At the PET-OMat-S (machine-learned potential) level, LiMnS2 in R-3m, rhombohedral (-2.25% biaxial strain in the (10-10) plane) (remark: not the ground state) shows a mean atomic volume of 16.2 Å3/atom.

According to PBE, PrO2 in Fm-3m, cubic has a N(E) within ~0.2 eV of EF of 1.845 states/eV per atom and a mean carrier speed at the Fermi energy of 1.768 10⁵ m/s.

At the HSE06 level, Cd4Mn2Se3Te3 in Pm, monoclinic (-3.6% biaxial strain in the (001) plane) shows a calculated band gap of 1.17 eV.

According to PBEsol, PbZnS2 in P3m1, trigonal has an E_f of -0.49 eV per atom.

At the optB88-vdW level, Au2In5 in I4/mmm, tetragonal (at 8 GPa) shows a calculated band gap of 0.00 eV.

According to PBEsol, Zr4Ti3N7 in C2/m, monoclinic (-1% biaxial strain in the (001) plane) has an a of 13.53 Å, a b-axis length of 3.085 Å, a unit cell dimension c of 7.694 Å, a crystallographic density Dx of 6.760 g/cm³, a mean nearest-neighbour (NN) spacing of 2.151 Å and a shortest bond length from Ti to its first coordination sphere of 2.105 Å.

According to PBE0, Mg2TiO4 in Fd-3m, cubic (on the lattice of Mg2SiO4) has a calculated direct band gap of 7.342 eV.

According to PBE+D3(BJ), WMoO2S2 in P-6m2, hexagonal (-1% biaxial strain in the (0001) plane) has a N(E) within ~0.2 eV of EF of 0.105 states/eV per atom, a strain energy Es of 4.374 meV atom⁻¹ and a half-trace of the in-plane stress tensor (compression negative) of -4.594 GPa.

At the PBEsol level, BaSrHf2O6 in P4/mmm, tetragonal shows a calculated band gap of 3.62 eV.

According to PBE0@PBE, ordered Sn0.25Si0.75O2 in P1, triclinic has a calculated band gap of 6.38 eV.

At the rSCAN level, Ba2ScNbO6 in Pmm2, orthorhombic shows an electron effective mass m* of 0.96 m₀.

According to r²SCAN, beta-GaSe in P63/mmc, hexagonal has a calculated direct band gap of 1.299 eV. As measured, it has a smallest direct gap of 1.97 eV (powder, diffuse reflectance).

According to HSE06, ordered AlP0.5As0.5 in R3m, rhombohedral has a calculated direct band gap of 3.013 eV.

At the LDA level, ZnBiAlS4 in I-4, tetragonal shows an E_f of -0.70 eV per atom.

At the PBE level, HfTi2VS8 in Pmmm, orthorhombic (-2% biaxial strain in the (100) plane) shows a longest center-to-vertex distance in the Ti coordination polyhedron of 2.551 Å and a perpendicular strain ε⊥ along the (100) normal of 2.088 %.

At the LDA level, Al3PAsSb in Imm2, orthorhombic shows a hole eff. mass (directional harmonic avg.) of 0.240 m₀, a G_Hill of 37.59 GPa, a polycrystalline Young's modulus (Hill) of 96.00 GPa, a Voigt-Reuss-Hill Poisson ratio ν_VRH of 0.277 and a theoretical Vickers hardness (Hv, empirical model) of 5.676 GPa.

According to PBE, ordered Ta0.75Nb0.25C in Cmmm, orthorhombic (+3% uniaxial strain along [001]) has a N(E) within ~0.2 eV of EF of 0.333 states/eV per atom and a uniaxial stress (+ tensile, − compressive) of 13.55 GPa.

According to HSE06, rock-salt CsI has a calculated band gap of 4.89 eV. When CsI (Pm-3m) is measured, the band gap is 6.37 eV.

According to PBE, Hf4ZrCN4 in R3m (+2.4% uniaxial strain along [1-100]) has a N(E) within ~0.2 eV of EF of 0.302 states/eV per atom, a strain energy Es of 7.218 meV atom⁻¹ and a uniaxial stress (+ tensile, − compressive) of 8.229 GPa.

According to RPBE, Nb3Fe3Ga2C2 in P-4m2, tetragonal has a N(E) within ~0.2 eV of EF of 0.698 states/eV per atom, a spin polarisation near the Fermi level of -48.30 % and a max. atomic spin moment ms of 2.232 Bohr magnetons.

According to GFN1-xTB (tight binding), fcc Ir in Fm-3m has a G_Hill of 109.4 GPa, a polycrystalline Young's modulus (Hill) of 280.0 GPa, a c11 of 350.1 GPa, a c12 of 142.5 GPa and a c44 of 113.3 GPa. Measurements on it find a shear modulus of 210 GPa (fcc, 298 K, annealed), a Young's modulus of 517 GPa (fcc, 293 K, static), a C11 of 580 GPa (single crystal, 300 K), a C12 of 242 GPa (single crystal, 300 K) and a C44 of 256 GPa (single crystal, 300 K).

At the PBEsol level, Ag3AuIn4N4I4 in C2, monoclinic shows a mean atomic volume of 23.9 Å3/atom.

According to rev-vdW-DF2, TiSeTe in P-6m2, hexagonal has a mean atomic volume of 24.4 Å3/atom.

According to r²SCAN, CaGa2As2 in R-3m (+2% uniaxial strain along [11-20]) has a strain energy Es of 2.948 meV atom⁻¹ and a uniaxial stress (+ tensile, − compressive) of 2.046 GPa.

At the PBEsol level, Na2TaBiO6 in P4/mmm (+2% uniaxial strain along [100]) shows a mean atomic volume of 13.8 Å3/atom.

At the PBE+D3(BJ) level, TaReSe4 in P-6m2, hexagonal (at 2 GPa) shows a mean atomic volume of 19.6 Å3/atom.

According to LDA, zinc-blende TaC has a N(E) within ~0.2 eV of EF of 0.365 states/eV per atom and a mean carrier speed at the Fermi energy of 6.889 10⁵ m/s.

At the PET-OMAD-S (machine-learned potential) level, ZrSiC2 in P63mc, hexagonal (at 6 GPa) shows a mean atomic volume of 12.8 Å3/atom.

At the PBE+D3(BJ) level, WMoSe4 in P-6m2 (+1% biaxial strain in the (0001) plane) shows an electron effective mass m* of 0.53 m₀.

According to PBEsol0, C in Fd-3m (+3.6% biaxial strain in the (001) plane) has a calculated direct band gap of 6.743 eV. Experiment gives unstrained C (diamond, Fd-3m) a smallest direct gap of 7.3 eV (298 K).

According to PBE, ordered Ta0.5Nb0.5Mo in P2/m, monoclinic has a N(E) within ~0.2 eV of EF of 0.646 states/eV per atom and a mean carrier speed at the Fermi energy of 6.304 10⁵ m/s.

At the PBE+D3(BJ) level, ordered W0.5Mo0.5S2 in P-3m1, trigonal (+1% biaxial strain in the (0001) plane, other dimensions held) (remark: without LO-TO splitting) shows an ω_max(Γ) of 463 cm⁻¹.